## wurtzite ZnS [P63mc], +2.4% shear strain between [1-100] and [11-20]
TASK results
harmonic mean of the directional hole effective masses: 0.584 m₀
observed: unstrained ZnS (P63mc): hole mass 0.49 m_e (in the basal plane, top)